Simulation summary

Within revPBE0, trigonal TlCaRhI<sub>6</sub> (space group P312, trigonal) is found to have a computed direct gap E<sub>g</sub>,dir of 3.164 eV, a modulus of rigidity (Hill average) of 4.24 GPa, a Young's modulus (Voigt–Reuss–Hill average) of 11.18 GPa, a C11 of 22.51 GPa, a C12 of 11.80 GPa and a C13 of 5.88 GPa.

orthorhombic ordered Cd<sub>0.5</sub>Zn<sub>0.5</sub>Se<sub>0.5</sub>Te<sub>0.5</sub> (space group I2<sub>1</sub>2<sub>1</sub>2<sub>1</sub>, orthorhombic) (at p = 8 GPa) was studied in DD-r2SCANH, where its computed direct gap E<sub>g</sub>,dir equals 2.186 eV.

Within r2SCANh, trigonal Ge<sub>2</sub>Si (space group P-3m1, trigonal) ((0001) biaxial strain, ε = -1.5%) is found to have a computed direct gap E<sub>g</sub>,dir of 1.373 eV.

wurtzite BeO ((10-10) biaxial strain, ε = +2%) was studied in MN12-SX, where its computed direct gap E<sub>g</sub>,dir equals 9.188 eV. In the lab, unstrained BeO (wurtzite, P63mc) shows a band gap of 10.6 eV.

monoclinic ordered In<sub>0.25</sub>Al<sub>0.75</sub>P<sub>0.5</sub>As<sub>0.5</sub> (space group Cm, monoclinic) was studied in DFT (PBEsol), where its computed direct gap E<sub>g</sub>,dir equals 1.711 eV.

Sc4In3N7 (space group R3m) was studied in HISS, where its computed direct gap E<sub>g</sub>,dir equals 3.070 eV.

tetragonal GeO<sub>2</sub> (+2.4% strain applied along the [110] axis) was studied in PBEsol+D3(BJ), where its computed direct gap E<sub>g</sub>,dir equals 1.317 eV. Experimentally, unstrained GeO2 (rutile, P42/mnm) has a band gap of 4.68 eV.

Within HSE06 hybrid DFT, rhombohedral In<sub>2</sub>Al<sub>3</sub>As<sub>4</sub>Bi (space group R3m, rhombohedral) is found to have a computed direct gap E<sub>g</sub>,dir of 0.365 eV.

Within HSE06 hybrid DFT, CO2 (space group I-4m2) is found to have a computed direct gap E<sub>g</sub>,dir of 10.44 eV.

RbK5P2 (space group P3m1) was studied in HSE06 hybrid DFT, where its computed direct gap E<sub>g</sub>,dir equals 0.851 eV.

tetragonal ordered ZnSn<sub>0.5</sub>Si<sub>0.5</sub>As<sub>2</sub> (space group I-4, tetragonal) was studied in DD-RSH-CAM+SOC, where its computed direct gap E<sub>g</sub>,dir equals 1.306 eV.

tetragonal ordered CaS<sub>0.75</sub>Se<sub>0.25</sub> (space group P4/mmm, tetragonal) was studied in HSE06 hybrid DFT, where its computed direct gap E<sub>g</sub>,dir equals 3.240 eV.

Within RS-DDH, rhombohedral CsSbCl<sub>6</sub> (space group R-3, rhombohedral) ((0001) biaxial strain, ε = +2.4%) is found to have a computed direct gap E<sub>g</sub>,dir of 4.947 eV.

tetragonal ordered MgSe<sub>0.5</sub>Te<sub>0.5</sub> (space group I-42d, tetragonal) ((100) biaxial strain, ε = +0.75%) was studied in HSE03, where its computed direct gap E<sub>g</sub>,dir equals 3.012 eV.

Within r2SCANh, tetragonal BaSn<sub>2</sub>S<sub>3</sub> (space group I4/mmm, tetragonal) is found to have a computed direct gap E<sub>g</sub>,dir of 0.953 eV and a median optical excitation energy of 3.338 eV.

Within r2SCANh, wolframite-type MgWO4 (space group P2/c) (-1% biaxial strain in the (001) plane) is found to have a computed direct gap E<sub>g</sub>,dir of 4.827 eV. When unstrained MgWO4 (wolframite, monoclinic, P2/c) is measured, the band gap is 4.06 eV.